First-principles data

When Zn2AsCl (I-42d) is calculated with r2SCAN+rVV10, the bulk modulus is 45 GPa.

When interstitial H in Be5CN2 (P63mc) is calculated with r2SCAN, against HSE06's band edges, the defect's donor level, below the conduction-band bottom is 1.54 eV, the defect's acceptor level, above the valence-band top is 1.20 eV, the defect's deepest level, from the nearer band edge is 1.20 eV and the formation energy of interstitial H⁺ at the valence-band top is 1.23 eV.

We ran r2SCAN+rVV10 on MgCd2BeTe4 (I-4) and found that its density is 5.19 g/cm³, its energy above competing phases is 20 meV/atom and its cohesive energy is 2.91 eV/atom.

We ran r²SCAN on a neutral Vac_{S} center in Ca6Cd2As2S5 (R-3m) (at the S-rich extreme) and found that its formation energy is 5.31 eV.

We ran r²SCAN on Sr4NiGe3Te4O24 (P312) and found that its shear modulus is 56 GPa and its Young's modulus is 144 GPa.

We ran r²SCAN on NbGe2 (Pnma) and found that its density is 7.75 g/cm³, its cohesive energy is 4.98 eV/atom and its states at Fermi level is 0.509 per eV per atom. In the lab, NbGe2 (CrSi2 type, P6222) shows a density of 8.2 g/cm³ (x-ray density).

When the (101) surface of GeS2 (I-4) is calculated with r2SCAN+rVV10 (remark: may be polar), the surface energy is 0.44 J/m2.

When the (01-12) surface of ScZrFeAl3 (R3m) is calculated with r²SCAN, the surface energy is 1.84 J/m2.

When the (0001) surface of NaCa4Ag2Te6 (P-3m1) is calculated with r²SCAN, the work function is 4.05 eV.

We ran r²SCAN on the (015) surface of VNiPt (Imm2) (NSP calculation) and found that its surface energy is 2.72 J/m2.

When ScHf2TaC4 (R-3m) is calculated with r²SCAN, the shear modulus is 182 GPa and the Young's modulus is 435 GPa.

When GeAs (C2/c) is calculated with HSE, the calculated band gap is 1.78 eV. In experiments on GeAs (monoclinic layered, C2/m), the band gap is 0.8 eV (single crystal, 77 K, scanning tunnelling spectroscopy).

We ran r²SCAN on BaThP2 (R-3m) and found that its density is 5.96 g/cm³ and its cohesive energy is 5.28 eV/atom.

We ran HSE on BaTeO3 (P21/m) and found that its calculated band gap is 3.90 eV. In the lab, BaTeO3 (P21/m) shows an optical gap of 3.8 eV (from a Tauc plot for direct transitions, at an unstated temperature, by diffuse reflectance, on a powder).

When MnCoSn (P4/nmm) is calculated with r²SCAN (remark: the magnetic order is undecided), the largest atomic moment is 3.65 μB, the magnetisation is 1.14 T, the size of the spin polarisation at Fermi level is 11 % and the lead of parallel spins over the best other order is 3.3 meV per magnetic atom. Experiment gives MnCoSn (Ni2In type, P63/mmc) a saturation moment per atom of 0.7 μB.

We ran r2SCAN, harmonic on AgSbO3 (Pmma) and found that its lowest optical phonon at Γ (negative if imaginary) by r2SCAN is 33 cm⁻¹, its highest phonon at Γ without the LO shift by r2SCAN is 739 cm⁻¹, its lowest phonon among the waves that double the cell (negative if imaginary) by r2SCAN is 29 cm⁻¹, its most imaginary phonon (negative, or 0 if there is none) by r2SCAN is 0 cm⁻¹, its top of the phonon spectrum by r2SCAN is 763 cm⁻¹ and its mean phonon frequency by r2SCAN is 332 cm⁻¹.

When Lu3Hf2N5 (I4/mmm) is calculated with r²SCAN, the shear modulus is 174 GPa and the Young's modulus is 415 GPa.

We ran r²SCAN on AuCu3-type LaPb3 and found that its bulk modulus is 52 GPa.

When BaTe3O9 (Pnma) is calculated with HSE, the volume is 15.8 Å³/atom.

When Sc3CO2 (C2/m) is calculated with r²SCAN, the bulk modulus is 181 GPa.

We ran HSE on CaZrN2 (C2/c) and found that its calculated band gap is 1.28 eV.

When CoVO4 (P-1) is calculated with r2SCAN+U, the net magnetic moment is 0.00 μB/atom.

When Mg12Pt10Zn3 (R3m) is calculated with r²SCAN, the formation energy is -0.71 eV/atom.

When MnGa14SiAs16 (Cm) is calculated with r²SCAN, the shear modulus is 45 GPa and the Young's modulus is 111 GPa.

When an O_{i} center in K2Ba10Si4O19 (P4/m) is calculated with r²SCAN (remark: may include the filling of a band), the binding energy of one added O atom is 0.74 eV.

We ran r²SCAN on KLiTa4Te3 (P4/mmm) and found that its formation energy is -0.57 eV/atom.

We ran r2SCAN+rVV10 on CsAuTeSe2 (C2/m) and found that its bulk modulus is 17 GPa.

We ran HSE on PtSbAs (P213) and found that its calculated least direct gap is 0.79 eV and its calculated band gap with spin-orbit coupling is 0.41 eV.

When Mg2FeTi3N6 (Pmma) is calculated with r²SCAN, the largest atomic moment is 3.27 μB, the magnetisation is 0.00 T, the size of the spin polarisation at Fermi level is 0.00 % and the lead of parallel spins over the best other order is -57.4 meV per magnetic atom.

When Mn5Co3B32 (P2/m) is calculated with r²SCAN, the shear modulus is 217 GPa and the Young's modulus is 516 GPa.

When Mn5Ge2Si (Cmcm) is calculated with r²SCAN, the volume is 13.5 Å³/atom.

When Ga3IO8 (P-421m) is calculated with HSE, the calculated least direct gap is 1.53 eV and the calculated band gap with spin-orbit coupling is 1.54 eV.